Simulation summary

Ba$_{2}$Bi$_{3}$ (C2/m, no. 12) by DFT (PBEsol) → mean atomic volume 37.6 Å3/atom; vs experimental value: Ba2Bi3 (Immm): volume = 38.43 Å³/atom (293 K, diffraction)
BeCdGeS4 (I-4) by MACE-MPA-0+D3(BJ) (machine-learned potential) → mean atomic volume 20.3 Å3/atom
WPtCuZn (F$\bar{4}$3m, no. 216) by r2SCAN meta-GGA → mean atomic volume 14.2 Å3/atom
GeIBr$_{2}$ (C2/m, no. 12), under an applied pressure of 8 GPa by optB88-vdW → mean atomic volume 27.6 Å3/atom
Hf$_{3}$Bi$_{2}$ (R$\bar{3}$m, no. 166) by r2SCAN meta-GGA → mean atomic volume 25.1 Å3/atom
Nb$_{5}$Mo$_{3}$ (P4/mmm, no. 123), +2% biaxial strain parallel to (100) by r²SCAN+D3(BJ)-ATM → mean atomic volume 17.3 Å3/atom
In$_{2}$TiAlSb$_{2}$P$_{2}$ (P1, no. 1) by r2SCAN meta-GGA → mean atomic volume 27.8 Å3/atom
otavite (cadmium carbonate), under an applied pressure of 1.5 GPa by r2SCAN meta-GGA → mean atomic volume 11.4 Å3/atom; vs experimental value: CdCO3 (R-3c) at ambient pressure: volume = 11.39 Å³/atom (diffraction)
BaAg$_{2}$TiF$_{8}$ (P2/m, no. 10), +1.5% biaxial strain parallel to (100) by r2SCAN meta-GGA → mean atomic volume 16.0 Å3/atom
potassium carbonate (P6$_{3}$/mcm, no. 193) by DFT (PBEsol) → mean atomic volume 14.8 Å3/atom; vs experimental value: K2CO3 (P21/c): volume = 15.66 Å³/atom (diffraction)
ScAuAg2 (I4/mmm) by DFT (PBEsol) → mean atomic volume 17.4 Å3/atom
Ta$_{2}$TiSi$_{3}$C$_{6}$ (P3m1, no. 156) by r2SCAN meta-GGA → mean atomic volume 12.1 Å3/atom